DFT results

stannite-type Cu2HgGeS4
functional: HSE06 hybrid DFT
V/N: 20.2 Å3/atom
measured: volume = 19.84 Å³/atom (diffraction)

GeSi2O6 (C2/c)
functional: HSE06 hybrid DFT
V/N: 14.9 Å3/atom

Bi3 In1 Te6 (R3m)
functional: rev-vdW-DF2
V/N: 33.9 Å3/atom

Co7 Ni1 (Fm-3m)
functional: r2SCAN meta-GGA
V/N: 10.8 Å3/atom

Mg8Sn8Sb15P (C2)
functional: HSEsol
V/N: 33.0 Å3/atom

Pt6Cu5As (C2/m)
functional: r2SCAN meta-GGA
V/N: 14.0 Å3/atom

Sc4N (Pm-3m), no spin
functional: r2SCAN meta-GGA
V/N: 19.1 Å3/atom

CaInSb (Cmcm)
functional: r²SCAN+rVV10
V/N: 30.7 Å3/atom

zirconium(IV) selenide (P-3m1)
functional: vdW-DF-cx
V/N: 24.6 Å3/atom

O14 Pb5 Ti5 (P1)
functional: DFT (PBEsol)
V/N: 13.0 Å3/atom

SrSmAlO4 (I4mm)
functional: r2SCAN meta-GGA
V/N: 12.1 Å3/atom

Ge1 In2 Te1 (I-42d)
functional: HSEsol
V/N: 31.6 Å3/atom